crystal, space group, case, theory, result, measured
Pt3PdMg4Ca2, Amm2, -, PBEsol, longitudinal sound velocity vl (polycrystalline) 3.941 km s⁻¹; vt (polycrystal) 1.901 km s⁻¹; elastic-constant Debye temperature TD 233.4 K, -
wurtzite CdO, P63mc, +3% biaxial strain in the (10-10) plane, HISS, cell volume per atom 16 Å^3/atom, unstrained CdO (Fm-3m): volume 12.95 Å³/atom (diffraction)
CoPtF6, R-3, -, HSE06, cell volume per atom 13 Å^3/atom, volume 12.46 Å³/atom (diffraction)
ZnAlInO4, R3m, -, SevenNet-0 (machine-learned potential), cell volume per atom 12 Å^3/atom, -
ordered InGaS2.5Se0.5, C2, -, MACE-MPA-0 (machine-learned potential), lowest zone-center optical phonon frequency (negative if imaginary) 43.75 cm^-1, -
GaBiAg2O4, P-3m1, -, HSE06, formation energy from the elements -0.8 eV per atom, -
V4C2AsSe, P-6m2, -, BEEF-vdW, cell volume per atom 12 Å^3/atom, -
Ga3CuP2S2, P-4m2, -, AM05, lowest zone-center optical phonon frequency (negative if imaginary) 70.39 cm^-1, -
ordered Cd0.5Mg0.5S0.5Se0.5, R3m, +1.5% biaxial strain in the (0001) plane, LDA, cell volume per atom 25 Å^3/atom, -
Ru2LaB2, Fddd, -, r²SCAN, lattice parameter a 6.500 Å; lattice constant b 9.170 Å; c 10.15 Å; ρ 7.965 g/cm3; average distance from each atom to its closest neighbor 2.269 Å, -
SnSc2Se3S, Cm, -, r2SCAN+SOC, formation energy from the elements -1.5 eV per atom, -
SnCuInS3, P21/m, -, r²SCAN, computed minimum direct band gap 1.073 eV, -